First-principles data

With r2SCANh, we obtain for GeMg3Se16Zn12 (#217) a volume of 23.9 Å³ per atom.

With r²SCAN, we obtain for Sc4Ag3Zn3 (P4/mmm) a volume of 18.4 Å³ per atom.

Calculations on CsTaF6 (cesium hexafluorotantalate(V)) (#148) with r²SCAN yield a volume of 18.1 Å³ per atom.

With r²SCAN, we obtain for InGaAs2 (Pmc21) a volume of 25.5 Å³ per atom.

Calculations on HgPo (mercury polonide) (#216) with r2SCAN+rVV10 yield a volume of 38.0 Å³ per atom. Experimentally, HgPo (Fm-3m) has a volume of 30.52 Å³/atom (diffraction).

With r²SCAN, we obtain for Rh3W (#194) a volume of 14.0 Å³ per atom. When it is measured, the volume is 14.00 Å³/atom (diffraction).

With r²SCAN, we obtain for KLa6O9 (#166) a volume of 18.6 Å³ per atom.

With r²SCAN, we obtain for AlGd3O6 (#36) a volume of 13.6 Å³ per atom.

Calculations on CuNb2O6 (copper(II) niobate) (#71) with r²SCAN yield a volume of 11.8 Å³ per atom. When CuNb2O6 (Pbcn) is measured, the volume is 11.26 Å³/atom (diffraction).

Calculations on B6Sc3Si (#51) with r²SCAN yield a volume of 10.9 Å³ per atom.

With r²SCAN, we obtain for As3BGa2 (#36) a volume of 19.3 Å³ per atom.

With r²SCAN, we obtain for Cs2NiSb2 (#63) a volume of 38.0 Å³ per atom.

Calculations on HKMg2O12RhSb3 (#2) with r²SCAN yield a volume of 12.2 Å³ per atom.

With r2SCAN+rVV10, we obtain for BeCdMg2S4 (#31) a volume of 20.7 Å³ per atom.

With r²SCAN, we obtain for Na2BiCu4O8 (Ibam) a volume of 12.2 Å³ per atom.

Calculations on SbScSr (#129) with r2SCAN+rVV10 yield a volume of 29.8 Å³ per atom.